Simulation summary

- Er7Na24SbBr48 (P-1): r2SCAN+rVV10 mass per unit volume 4.16 g/cc, energy above the convex hull of competing phases 9 meV/atom
- (011)-oriented intermetallic Ca6Pd5 surface (Immm): the study of adsorption in HSE06 (starting from r2SCAN's structures) energy of adsorption of OH from the Heyd–Scuseria–Ernzerhof (HSE06) functional -1.86 eV, E_ads(O) from HSE06 -1.47 eV, atomic oxygen adsorption energy minus OH adsorption energy with the HSE06 hybrid functional 0.39 eV
- Hf5Si3N (P63/mcm), (10-11) surface: PBEsol surface energy 2.31 J m⁻²
- monoclinic SiAs (C2/m): optB86b-vdW calculated minimum vertical gap between the valence and conduction bands 1.02 eV [experiment: band gap 1.45 eV (powder, diffuse reflectance)]